| crystal | symmetry | case | theory | remark | result | measured |
|---|---|---|---|---|---|---|
| ordered Mg0.5Hg0.5S | R3m | - | GLLB-SC | - | hole mass (harmonic mean over directions) 0.410 m_e | - |
| indium gallium aluminum phosphide (InGaAlP3) | P3m1 | - | RPBE | - | lowest optical phonon at the zone centre (negative if imaginary) 61.67 cm⁻¹ | - |
| Al7PAs6 | R3 | - | GFN1-xTB (tight binding) | - | elastic constant C44 25.70 GPa; Poisson's ratio (Hill average) 0.312; Vickers hardness (empirical estimate) 4.420 GPa; longitudinal speed of sound in a polycrystal 5.398 km/s; transverse speed of sound in a polycrystal 2.822 km/s; elastic Debye temperature 337.5 K | - |
| cadmium mercury zinc sulfide (CdHg2ZnS4) | Amm2 | - | DFT (PBEsol) | doubtful: the gap is so narrow that the bands may be inverted | electron effective mass 0.05 electron masses | - |
| scandium gallium aluminum nitride (ScGa2Al3N6) | Cm | - | r2SCAN meta-GGA | - | electron effective mass 0.29 electron masses | - |
| barium zirconium hafnium oxide (Ba3ZrHf2O9) | P4/mmm | - | r2SCAN meta-GGA | - | volume 14.7 Å³ per atom | - |
| lithium platinum fluoride (LiPtF6) | R-3 | -0.5% uniaxial strain along [0001] | MACE-MPA-0 (machine-learned potential) | - | volume 13.7 Å³ per atom | - |
| polar orthorhombic hafnia | Pca21 | - | SevenNet-l3i5 (machine-learned potential) | - | volume 11.3 Å³ per atom | HfO2 (P21/c): volume 11.53 Å³/atom (diffraction) |